Hf3W3Si2C4 (P3m1); SevenNet-l3i5 (machine-learned potential) (remark: without LO-TO splitting); top zone-centre optical mode 587 cm⁻¹
Cu1 Rb5 Se3 (P-62m, hexagonal); revPBE+D3(BJ); electron band mass 0.27 m_e
ordered InP0.5As0.5 (R3m, rhombohedral); DFT (LDA); lattice constant a 4.192 angstrom; c lattice constant 41.05 angstrom; density ρ 5.353 g/cc; average nearest-neighbour interatomic distance 2.552 angstrom
beta-TeO3, +2.25% [0001]/[11-20] shear strain; MACE-MPA-0+D3(BJ) (machine-learned potential); strain-induced change in total energy 2.717 meV/atom; τ_shear 3.276 GPa
Bi4TeSe3 (R-3m); PET-MAD-S 1.6 (machine-learned potential); average volume per atom 29.4 A^3/atom
InAl3P2As2 (P3m1); PET-OMAD-S (machine-learned potential); formation enthalpy -0.39 eV per atom
HgZn3Se4 (Cm); DFT (LDA); orientationally averaged effective hole mass (harmonic average) 0.118 m_e
AgInCr4Se8 (F-43m); DFT-PBEsol; calculated bandgap energy 0.00 eV
Ga3 P5 Sb2 (R3m, rhombohedral); PET-OMAD-S (machine-learned potential); G_Hill 35.86 GPa; polycrystalline Young's modulus (Hill) 91.01 GPa; Poisson's ratio νH in the Hill approximation 0.269; polycrystalline longitudinal elastic wave velocity vl 4.908 km s⁻¹; polycrystalline shear wave velocity 2.759 km s⁻¹; ΘD (elastic) 329.1 K
YIn4N5 (I4/m), -0.75% biaxial strain in the (001) plane; DFT-r2SCAN; average volume per atom 13.0 A^3/atom
rock-salt SiC (Fm-3m, cubic); DFT-PBEsol; density of states within about 0.2 eV of the Fermi energy 0.151 states/eV per atom; average band velocity magnitude at EF 4.865 10⁵ m/s; relative energy vs. the Pmma polymorph 210.6 meV/atom
WGeSi (I4mm), +1.5% biaxial strain in the (001) plane, other dimensions held; SevenNet-l3i5 (machine-learned potential); strain-induced change in total energy 10.19 meV/atom; avg. in-plane stress (+ = tension) 7.168 GPa
wurtzite BP; MS2; calculated minimum direct energy gap 3.472 eV [measured: BP (F-43m): smallest direct gap = 4.25 eV (film, photo- and electroreflectance)]
Au1 C2 O6 Ru1 (R-3, rhombohedral); DFT (LDA); formation enthalpy -1.08 eV per atom
Cd1 S1 Se1 Zn1 (P3m1, trigonal), -2.4% [0001] uniaxial strain; DFT (LDA); avg. transverse strain εT 0.752 %
Ag1 La1 Se2 (P212121, orthorhombic); DFT-PBEsol; electron band mass 1.08 m_e